Simulation summary

CaSn4Te5 (P4/nmm)
functional: r2SCAN+rVV10
G-modulus: 30 GPa
modulus of elasticity in tension: 73 GPa

Cs28HgZn7P14 (R-3)
functional: a fit to the RPA's screening (on r2SCAN's bands)
screening parameter: 1.06 Å⁻¹

Ba2AuAs (Cmcm)
functional: r2SCAN+rVV10
remark: without scattering by electrons; metallic, and in good metals electrons carry most of the heat; the lattice part leaves out scattering by electrons, so may be too high
κph,a (300 K, r2SCAN BTE): 1.87 W/m-K
lattice contribution to the thermal conductivity along b at 300 K (Boltzmann transport, r2SCAN meta-GGA): 0.54 W/m-K
c-axis lattice thermal conductivity at 300 K from the Boltzmann transport equation with r2SCAN: 2.11 W/m-K
isotopically pure average lattice thermal conductivity at 300 K (r2SCAN, BTE): 1.51 W/m-K
largest eigenvalue of κ_lat (r2SCAN, phonon BTE, T = 300 K): 2.11 W/m-K

Ho2CuGe3 (P3m1)
functional: r²SCAN
E_form: -0.6 eV/atom

GeSiSe4 (I-4)
functional: at 0 K, r2SCAN
maximum rij^S: 6.07 pm/V
max. n³r^S/ε (ε parallel to the field): 11.07 pm/V
n³r^S in the optimum orientation: 94.4 pm/V

ScGa2RhO6 (P21/m)
functional: G0W0 with spin-orbit coupling
calculated band-gap energy: 3.3 eV

In4Te2S (Pnnm)
functional: r2SCAN+rVV10
E_form: -0.4 eV/atom

ScZrTiB6 (P-6m2)
functional: r²SCAN
G-modulus: 237 GPa
modulus of elasticity in tension: 530 GPa

Ga3Bi (Pbcm)
functional: r2SCAN+rVV10
atomic volume: 23 Å³ per atom

La3RuVN4 (Pnma)
functional: a learned potential, on a structure that the potential relaxed and DFT didn't
V_MLIP (MLIP-relaxed geometry, not DFT-relaxed): 16.23 Å³ per atom
energy of formation ΔEf from a machine-learned interatomic potential at the geometry optimized with that potential rather than DFT: -0.958 eV/atom
MLP-predicted formation energy with respect to competing phases for a structure relaxed by the MLP only, without DFT: 271 meV/atom

Fe2CoNi5 (I4/mmm)
functional: r²SCAN
crystal density: 8.90 g/cm3
decomposition energy ΔEd (compound minus competing phases): 11 meV/atom
crystal binding energy relative to isolated atoms: 4.77 eV/atom
N(EF): 0.38 per eV per atom

CoCu3 (P-6m2)
functional: r²SCAN
atomic volume: 11 Å³ per atom

Tl2InGaTe4 (P42/mcm)
functional: HSE06
calculated band-gap energy: 0.9 eV
measured: Tl2InGaTe4 (alloy, I4/mcm): band gap = 0.88 eV (photocurrent spectrum)

Be4SeO7 (F-43m)
functional: r²SCAN
E_form: -2.1 eV/atom

Li3Pd (Fm-3m)
functional: r²SCAN
crystal density: 3.65 g/cm3
decomposition energy ΔEd (compound minus competing phases): 6 meV/atom
crystal binding energy relative to isolated atoms: 2.47 eV/atom
N(EF): 0.25 per eV per atom

SnVO2 (R-3m)
functional: r²SCAN
E_form: -1.9 eV/atom

NdScTe6 (Pmmn)
functional: r2SCAN+rVV10
intermediate principal plasma energy normalized to the largest: 1
solar-weighted absorptance of a planar surface: 43 %
daylight transmittance at a film thickness of 10 nm: 51 %
quasi-static Q_LSPR (−ε1/ε2) at 1064 nm: 2.40
reflectivity at 1064 nm: 70 %
absolute reflectance anisotropy between polarizations at 1064 nm: 64 points

SrPt3O4 (Pm-3n)
functional: r²SCAN
atomic volume: 13 Å³ per atom

La2W3O12 (C222)
functional: r2SCAN0
atomic volume: 21 Å³ per atom

Li2Ba3Zr(PO4)4 (P-1)
functional: r²SCAN
atomic volume: 15 Å³ per atom

RbUSbO6 (P41), temperature: 300
functional: r²SCAN
largest eigenvalue of κ_lat (r2SCAN, phonon BTE, T = 300 K): 1.12 W/m-K
isotopically pure average lattice thermal conductivity at 300 K (r2SCAN, BTE): 0.98 W/m-K
four-phonon contribution to the total scattering rate of heat-carrying phonons at 300 K (BTE, r2SCAN): 10.0 %
κ-weighted median phonon MFP (r2SCAN, BTE, 300 K): 1.2 nm
κph,a (300 K, r2SCAN BTE): 0.89 W/m-K
lattice contribution to the thermal conductivity along b at 300 K (Boltzmann transport, r2SCAN meta-GGA): 0.89 W/m-K

MgIn2SiP4 (I-42m)
functional: r²SCAN
atomic volume: 23 Å³ per atom

Zr8Ta3SbO26 (C2)
functional: r²SCAN
bulk elastic modulus: 205 GPa

Cs2NaInSb2 (Ibam)
functional: r2SCAN+rVV10
atomic volume: 39 Å³ per atom

MnV2O6 (Pbcn)
functional: r²SCAN
calculated band-gap energy: 0.7 eV
measured: MnV2O6 (C2/m): band gap = 1.31 eV (powder, diffuse reflectance)

BiMgCdAlTe2 (R3m)
functional: r2SCAN+rVV10
calculated band-gap energy: 0.7 eV

GaSbS (Pnma)
functional: HSE06
calculated direct band gap: 1.66 eV

Li2Mn2OF6 (P-1)
functional: Boltzmann equation in r2SCAN+U
remark: without scattering by spins
κL,max/κL,min at 300 K from the r²SCAN+U phonon BTE: 1.46
minimum over directions of the lattice thermal conductivity κl at 300 K from Boltzmann transport using r2SCAN with a Hubbard U correction: 1.78 W/m-K
isotropically averaged lattice contribution to the thermal conductivity at 300 K (DFT+U, r2SCAN functional): 2.30 W/m-K

IrSn2 (Fm-3m)
functional: r2SCAN+rVV10
crystal density: 11.18 g/cm3
decomposition energy ΔEd (compound minus competing phases): -31 meV/atom
crystal binding energy relative to isolated atoms: 5.16 eV/atom
N(EF): 0.39 per eV per atom

CaErSe2 (P4/mmm)
functional: r²SCAN
G-modulus: 44.8 GPa
modulus of elasticity in tension: 111 GPa

K2Ti2O5 (C2/m), gap: HSE06, wavelength: 589, thickness: 500
functional: r2SCAN with independent particles and HSE06's gap
spread of the absorption onset energy E_onset between polarisations: 0.59 eV
optical absorption coefficient α at 589 nm: 0.00 per μm
theoretical maximum solar cell efficiency for a film 500 nm thick: 0.0 %
electronic contribution to the relative permittivity at the independent-particle level: 3.34
Abbe number (νd): 32.5

Ba3Lu2Mg2Zn3O11 (F-43m), temperature: 300
functional: Boltzmann equation in PET-MAD, on a structure that the potential relaxed and DFT didn't
κC/(κP + κC) at 300 K (phonon BTE, ML potential): 23.27 %
relative weight of the four-phonon channel in the scattering of phonons that carry heat, from MLIP-based Boltzmann transport at 300 K: 7.8 %
κ-weighted median phonon MFP (MLIP, BTE, 300 K): 52.4 nm
lattice thermal conductivity along the a axis at 300 K from the Boltzmann transport equation with a machine learning interatomic potential: 1.95 W/m-K
lattice thermal conductivity along the b axis at 300 K from the Boltzmann transport equation with a machine-learning potential: 1.95 W/m-K
c-axis lattice thermal conductivity at 300 K from the Boltzmann transport equation with a machine-learned potential: 1.95 W/m-K